We ran vdW-DF-cx on monoclinic MnWO₄ (No. 13) and found that its cell length a is 4.726 Å, its b-axis lattice constant is 5.715 Å, its lattice parameter c is 4.980 Å and its beta is 91.08 degrees. In the lab, it shows a = 4.823, b = 5.753, c = 4.992 Å (monoclinic wolframite, 1.5 K, diffraction, on the paper's own axes).
When B2 CoAl (No. 221) is calculated with r2SCAN+D4, the cell length a is 2.824 Å. When it is measured, a = 2.86 Å.
We ran BEEF-vdW on AlB2-type MgB2 (P6/mmm) and found that its cell length a is 3.079 Å and its lattice parameter c is 3.525 Å. Measurements on it find a = 3.086, c = 3.525 Å (hexagonal, polycrystal, powder XRD).
We ran r2SCAN+D4 on CsCl-type TiOs and found that its cell length a is 3.075 Å. Experimentally, it has a = 3.07 Å (CsCl type).
We ran BLYP on orthorhombic NaGe₃P₃ (No. 26) and found that its cell length a is 3.739 Å, its b-axis lattice constant is 8.580 Å and its lattice parameter c is 11.026 Å. As measured, it has a = 3.628, b = 8.407, c = 10.332 Å (93 K, diffraction, on the paper's own axes).
When Th3P4-type La₃Te₄ is calculated with vdW-DF3-opt2, the cell length a is 9.606 Å. As measured, it has a = 9.619 Å (diffraction).
We ran rVV10 on rock salt PrAs and found that its cell length a is 6.129 Å. Measurements on it find a = 6.01 Å (NaCl type, 298 K).
When CsPbI2Br (Pnma) is calculated with rVV10, the cell length a is 9.150 Å, the b-axis lattice constant is 11.714 Å and the lattice parameter c is 8.432 Å.
When B27-TiB is calculated with vdW-DF-cx, the cell length a is 6.078 Å, the b-axis lattice constant is 3.043 Å and the lattice parameter c is 4.534 Å. In experiments on it, a = 6.12, b = 3.06, c = 4.56 Å (diffraction, on the paper's own axes).
When hcp Hf (P63/mmc) is calculated with B3LYP, the cell length a is 3.232 Å and the lattice parameter c is 5.111 Å. In experiments on Hf (P63/mmc), a = 3.2 Å (hexagonal).
When C11b MoSi₂ is calculated with BEEF-vdW, the cell length a is 3.211 Å and the lattice parameter c is 7.868 Å. In the lab, MoSi2 (I4/mmm) shows a = 3.202 Å (C11b).
When rhombohedral K₃B₆O₁₀Br (No. 160) is calculated with r2SCANh, the cell length a is 10.094 Å and the lattice parameter c is 8.847 Å. As measured, it has a = 10.125, c = 8.869 Å (296 K, diffraction).